At the PET-OMAD-S (machine-learned potential) level, Pt2Si in I4/mmm (-1.2% biaxial strain in the (100) plane) shows a mean atomic volume of 15.1 A^3/atom. As measured, unstrained Pt2Si (I4/mmm) has a volume of 15.49 Å³/atom (diffraction).
At the DFT-HSE06 level, In2SnSe5 in P1 shows a theoretical band gap of 1.82 eV.
According to SCAN, hexagonal zirconium silicate (ZrSiO4) in P6_3mc, no. 186 (remark: doubtful: it includes the strain energy of another functional's geometry) has a formation energy per atom of -3.28 eV/atom. Experiment gives ZrSiO4 (I41/amd) a formation enthalpy of -2034 kJ/mol.
According to DFT-r2SCAN, monoclinic ordered Ba0.5Ca0.5AuAs0.75P0.25 in Cm, no. 8 has a lowest zone-center optical phonon frequency (negative if imaginary) of 48.43 cm^-1.
At the DFT-r2SCAN level, monoclinic ordered W0.5Mo0.5Si0.5Ge1.5 in Cm, no. 8 (-1% axial strain in the [100] direction) shows a longest Ge bond length in the first coordination shell of 2.739 Å and an average lateral strain of 0.179 %.
According to PBEsol+DMFT, tetragonal Hf2 Mo1 Sb1 in P4/mmm, no. 123 has a maximum dynamically screened moment of a d shell in the paramagnetic state of 0.073 Bohr magnetons, a max. instantaneous d moment of 1.643 Bohr magnetons and a quasiparticle mass enhancement factor m*/mb of 1.034.
At the PET-OMAD-S (machine-learned potential) level, Sr2IrH5 in I4mm (+3.6% uniaxial strain along [001], other dimensions held) (remark: without LO-TO splitting) shows a top zone-centre optical mode of 1923 cm^-1.
According to r2SCAN+D4, orthorhombic magnesium silicon nitride in Pna2_1, no. 33 has a mean atomic volume of 10.5 A^3/atom.
According to BLYP, monoclinic Ag1 Ni3 Pd1 in C2/c, no. 15 (remark: doubtful: it includes the strain energy of another functional's geometry) has a formation energy per atom of 0.19 eV/atom.
According to TPSS, hexagonal Si1 Ti2 in P-62m, no. 189 has a theoretical band gap of 0.00 eV.
At the DFT-PBEsol level, InAl2PAs2 in I-4m2 (remark: without LO-TO splitting) shows a top zone-centre optical mode of 396 cm^-1.
According to DFT (LDA), KNaBa2Br6 in R3 has a theoretical band gap of 4.40 eV.
According to DFT (LDA), orthorhombic Al6 N1 P5 in Pmm2, no. 25 has an electron band mass of 0.23 mₑ.
According to DFT-r2SCAN, rhombohedral Au1 Cu1 La1 Mg1 in R3m, no. 160 has an e-ph resistivity at room temperature (I ∥ ab) of 20.21 micro-ohm cm, a ρc (phonon-limited, 300 K) of 54.14 micro-ohm cm, an e-ph coupling constant of 0.514 and an electronic MFP λe (T = 300 K) of 5.208 nm.
According to DFT (LDA), trigonal ordered Hf0.25Zr0.25Ti0.5S2 in P3m1, no. 156 has a mean atomic volume of 19.1 A^3/atom.
According to DFT-HSE06, triclinic ordered Zn0.5Cd0.5SnP1.5As0.5 in P1, no. 1 (+2% (001) biaxial strain) has a mean atomic volume of 25.2 A^3/atom.